Calculated properties

| Crystal | Space group | System | Functional | Result | lab value |
|---|---|---|---|---|---|
| HfZr₂S₃Se₃ | Cm | - | PET-OMat-S+D3(BJ) (machine-learned potential) | lowest optical phonon at the zone centre (negative if imaginary) 58.64 cm⁻¹ | - |
| LiMg₂La | Fm3̄m | - | SevenNet-0 (machine-learned potential) | lowest optical phonon at the zone centre (negative if imaginary) 130.7 cm⁻¹ | - |
| RuCo₂AlC | P4/mmm | - | PBEsol | lowest optical phonon at the zone centre (negative if imaginary) 155.2 cm⁻¹ | - |
| Co8Mn3FeGa4 | Pm-3m | - | SevenNet-0 (machine-learned potential) | lowest optical phonon at the zone centre (negative if imaginary) 71.00 cm⁻¹ | - |
| PdCoNi₂Ge₂ | P6̄m2 | - | PET-OMat-S (machine-learned potential) | lowest optical phonon at the zone centre (negative if imaginary) -26.71 cm⁻¹ | - |
| vacancy-ordered double perovskite Cs₂PtCl₆ | - | +1.6% uniaxial strain along [110], other dimensions held | PBEsol | lowest optical phonon at the zone centre (negative if imaginary) 45.66 cm⁻¹; mean electronic relative permittivity 3.194; long-wavelength refractive index (mean over directions) 1.787 | Cs2PtCl6 (Fm-3m): refractive index = 1.757 (on a powder) |
| Ta₂MnIn | P4/mmm | - | AM05 | lowest optical phonon at the zone centre (negative if imaginary) 71.88 cm⁻¹ | - |
| Cu₇Ag₂ | P3̄1m | - | PBEsol | lowest optical phonon at the zone centre (negative if imaginary) 79.02 cm⁻¹ | - |
| Xe | P6₃/mmc | at 4.5 GPa | r2SCAN+D3(BJ) | lowest optical phonon at the zone centre (negative if imaginary) 44.57 cm⁻¹ | - |
| MgCdZn₂O₄ | Pm | +2% biaxial strain in the (010) plane | PBEsol | lowest optical phonon at the zone centre (negative if imaginary) 65.83 cm⁻¹ | - |
| MgMnNi₂N | P4/mmm | - | MACE-MPA-0 (machine-learned potential) | lowest optical phonon at the zone centre (negative if imaginary) 82.93 cm⁻¹ | - |
| ScNiGa | P6̄2m | - | PET-OMat-S (machine-learned potential) | lowest optical phonon at the zone centre (negative if imaginary) 122.2 cm⁻¹ | - |
| GdAgGe | P63/mmc | - | PET-OMat-S (machine-learned potential) | lowest optical phonon at the zone centre (negative if imaginary) -81.51 cm⁻¹ | - |
| BaSr₄Ca₄ | I4/mmm | - | PBEsol | lowest optical phonon at the zone centre (negative if imaginary) 55.21 cm⁻¹ | - |
| Co₅Pd₂Ni | R3m | - | PET-OMat-S (machine-learned potential) | lowest optical phonon at the zone centre (negative if imaginary) 50.21 cm⁻¹ | - |
| YbB12 | Fm-3m | on the lattice of PuB12 | r²SCAN | lowest optical phonon at the zone centre (negative if imaginary) 53.52 cm⁻¹ | - |
| MoTiSiC₃ | P3m1 | - | PBEsol | lowest optical phonon at the zone centre (negative if imaginary) 66.05 cm⁻¹ | - |
| C₂H₆Cd | P2₁/c | - | HSE06+D3(BJ) | lowest optical phonon at the zone centre (negative if imaginary) 21.31 cm⁻¹ | - |
| NbFe₂Pd₈ | C2/m | - | PET-OMat-S (machine-learned potential) | lowest optical phonon at the zone centre (negative if imaginary) 88.73 cm⁻¹ | - |
| GeTl2S4 | C2/m | - | PET-MAD-S 1.6 (machine-learned potential) | lowest optical phonon at the zone centre (negative if imaginary) -37.82 cm⁻¹ | - |
| SnReS₄ | Pmma | - | PET-OMat-S (machine-learned potential) | lowest optical phonon at the zone centre (negative if imaginary) 34.71 cm⁻¹ | - |
| SrAlGeH | P3m1 | - | r²SCAN | lowest optical phonon at the zone centre (negative if imaginary) 121.1 cm⁻¹ | - |
| Nb₂MnFeIr₂Al₂ | P4̄m2 | - | r²SCAN | lowest optical phonon at the zone centre (negative if imaginary) 119.1 cm⁻¹ | - |
| Hg₂Al₃ | P3̄m1 | - | HSE06 | lowest optical phonon at the zone centre (negative if imaginary) 34.45 cm⁻¹ | - |